{"compound": "K2SnO3", "space_group": "Pnma", "system": "under biaxial strain of +4.5% in the (100) plane", "method": "PBEsol", "lattice constant a [Å]": 5.678, "lattice constant b [Å]": 10.80, "lattice constant c [Å]": 7.288, "density [g/cm³]": 3.639, "mean distance to the nearest neighbour [Å]": 2.267, "shortest distance from K to its first shell of neighbours [Å]": 2.768, "measured": "K2SnO3 (Pnma): a = 5.74, b = 10.34, c = 7.14 Å (diffraction, on the paper's own axes); unstrained K2SnO3 (Pnma): density = 3.83 g/cm³ (X-ray density, X-ray diffraction)"}
{"compound": "ordered Zn0.5Hg0.5Te", "space_group": "P-4m2", "method": "PBEsol", "lattice constant a [Å]": 4.440, "lattice constant c [Å]": 6.326, "density [g/cm³]": 6.939, "mean distance to the nearest neighbour [Å]": 2.688, "shortest distance from Zn to its first shell of neighbours [Å]": 2.649, "longest distance from Zn to its first shell of neighbours [Å]": 2.649}
{"compound": "ordered Mg0.25Zn0.75S", "space_group": "P3m1", "system": "under uniaxial strain of -1.2% in the [0001] direction", "method": "PBEsol", "calculated smallest direct gap [eV]": 2.304, "measured": "Mg0.25Zn0.75S (alloy, P63mc): band gap = 3.95 eV (film, 300 K, optical transmission)"}
{"compound": "2H-SnS2", "space_group": "P-3m1", "system": "applied [1-100]–[0001] shear of +5.4%", "method": "LDA", "calculated band gap [eV]": 1.01, "measured": "unstrained SnS2 (hexagonal, P-3m1): band gap = 2.3 eV"}
{"compound": "cubic Rb3Bi", "space_group": "Fm-3m", "system": "under uniaxial strain of +1.5% in the [111] direction", "method": "PBE", "volume [Å³/atom]": 48.3}
{"compound": "VSnS4", "space_group": "C2/m", "method": "r2SCAN", "density of states within about 0.2 eV of the Fermi level [states/eV per atom]": 0.473, "spin polarisation near the Fermi level [%]": 75.41, "largest spin moment on one atom [μB]": 1.137}
{"compound": "ordered CsSnCl1.5Br1.5", "space_group": "P4mm", "system": "under biaxial strain of +0.8% in the (110) plane", "method": "PBEsol", "strain normal to the (110) plane [%]": -0.705}
{"compound": "Al8P2N3Sb3", "space_group": "P3m1", "method": "SCAN", "calculated band gap [eV]": 0.00}